First-principles data

## monoclinic sodium vanadium aluminum oxide (Na2VAlO4) (C2/m, #12), in the ferromagnetic phase
HSE03 results
net magnetic moment μ: 0.25 μB/atom

## Fe4Ni (C2/m), +3% biaxial strain in the (100) plane
PBEsol results
net magnetic moment μ: 2.21 μB/atom
measured: unstrained Fe0.8Ni0.2 (alloy): saturation moment per atom 2.22 μB

## orthorhombic iron aluminum boride (Fe2AlB2) (Cmmm, #65), under biaxial strain of -0.5% in the (100) plane
PBE results
net magnetic moment μ: 0.52 μB/atom
measured: Fe2AlB2 (Cmmm): net moment 0.48 μB/atom (at 2 K, by magnetometry, on a single crystal)

## WVO4 (Cmmm)
r2SCAN results
net magnetic moment μ: 0.37 μB/atom

## orthorhombic rhodium cobalt arsenide (RhCoAs) (Pnma, #62), uniaxial strain ε = +1.2% along [010]
PBEsol results
net magnetic moment μ: 0.12 μB/atom

## monoclinic NiPS3 (C2/m, #12), applied [010]–[001] shear of +3.6%
optB88-vdW results
net magnetic moment μ: 0.00 μB/atom

## Y2MnC4 (Ibam)
PBE results
net magnetic moment μ: 0.13 μB/atom

## Li4Co3NiO8 (R-3m)
PBEsol results
remark: doubtful
net magnetic moment μ: 0.06 μB/atom

## rocksalt EuO
PBE results
net magnetic moment μ: 3.47 μB/atom
measured: saturation moment per atom 3.45 μB

## tetragonal strontium cobalt arsenide (SrCo2As2) (I4/mmm, #139)
PBEsol results
net magnetic moment μ: 0.18 μB/atom

## orthorhombic Cr2OSeBr2 (Pmm2, #25)
PBEsol results
net magnetic moment μ: 1.00 μB/atom

## trigonal hafnium vanadium selenide (HfVSe4) (P-3m1, #164), under biaxial strain of -1% in the (0001) plane
PBE results
net magnetic moment μ: 0.18 μB/atom

## IrCo2 (P-3m1), +1.6% biaxial strain in the (0001) plane
PBEsol results
net magnetic moment μ: 1.06 μB/atom

## monoclinic LiMnSeTe (Cm, #8)
LAK results
net magnetic moment μ: 0.00 μB/atom

## monoclinic lithium vanadium oxide (Li3V6O16) (Pm, #6)
PBE+U results
net magnetic moment μ: 0.04 μB/atom

## tetragonal chromium manganese telluride (CrMnTe2) (P4/mmm, #123)
LDA results
net magnetic moment μ: 1.94 μB/atom

## Fe2CoPdNi4 (C2/m)
LAK results
net magnetic moment μ: 1.43 μB/atom

## InMnF4 (P-43m)
PBEsol results
remark: not the ground state
net magnetic moment μ: 0.71 μB/atom

## L10 NiFe (P4/mmm), -1.2% biaxial strain in the (001) plane
LDA results
net magnetic moment μ: 1.49 μB/atom
measured: unstrained Fe0.5Ni0.5 (alloy, Fm-3m): saturation moment per atom 1.65 μB (magnetisation)

## La2FeScO6 (P4/mmm), at 10 GPa
AM05 results
net magnetic moment μ: 0.24 μB/atom

## orthorhombic scandium nickel oxide (Sc3NiO6) (Cmc21, #36)
PBE+U results
net magnetic moment μ: 0.30 μB/atom

## tetragonal intermetallic FeCu3 (P4/mmm, #123)
revPBE results
net magnetic moment μ: 0.00 μB/atom

## Tl2Pb2CrO6 (I4/mmm)
PBE+rVV10L+U results
net magnetic moment μ: 0.14 μB/atom

## tetragonal manganese gallium aluminum germanide (Mn2GaAl2Ge) (P4mm, #99)
r²SCAN+rVV10 results
net magnetic moment μ: 0.71 μB/atom